DFT results

Compound & Space group & System & Method & Remark & Computed E$_{gap}$ [eV] & measured \\
\hline
Pt & Im$\bar{3}$m & - & AM05 & - & 0.00 & Pt (Fm-3m): band gap 0 eV (a metal, no gap) \\
In$_5$Ag$_3$ & Cm & - & HSE06 & - & 0.00 & - \\
CoMn$_4$Ta$_5$ & P4/mmm & at 16 GPa & PBEsol+DMFT & - & 0.00 & - \\
InPd6Te & P4/mmm & +2% uniaxial strain along [110], other dimensions held & r2SCAN+SOC & - & 0.00 & - \\
Ca$_3$GeO & Imma & - & MS-PBEl & - & 0.35 & optical gap 0.8 eV (from a Tauc plot for a direct gap, at room temperature, by diffuse reflectance, on a pressed powder) \\
AlGa$_2$B$_2$P$_5$ & R3m & +1% uniaxial strain along [0001] & PBEsol & - & 0.49 & - \\
FeMnYGe$_2$ & I$\bar{4}$m2 & +0.75% biaxial strain in the (001) plane & r2SCAN & - & 0.00 & - \\
Pd$_5$SrGe$_2$ & Immm & - & rSCAN & - & 0.00 & - \\
VLiPO & Pmma & - & HSE06 & - & 0.00 & - \\
36H-SiC & - & +1% biaxial strain in the (0001) plane, other dimensions held & GFN1-xTB (tight binding) & - & 2.17 & unstrained SiC (6H, P63mc): band gap 3.05 eV (approximate) \\
LaBaN & P4/nmm & - & SG4 & - & 0.00 & - \\
V$_2$Se & P4/nmm & +0.8% uniaxial strain along [001] & HSE06+D3(BJ) & - & 0.00 & - \\
C$_3$H$_6$N$_2$S & P2$_1$/c & at 1 GPa & r2SCAN+D4 & doubtful: the cells may differ in a second way, such as a distortion that only some of them made, so their differences needn't come from the stated change & 3.82 & - \\
Fe$_2$HfGe & Fm$\bar{3}$m & - & mBJ & - & 0.79 & - \\
In$_4$SSe$_3$Te$_2$ & R3m & - & vdW-DF-cx & - & 0.00 & - \\
AlGa$_2$As$_3$ & I$\bar{4}$m2 & -2.4% biaxial strain in the (001) plane & HSE06@PBE & - & 1.79 & - \\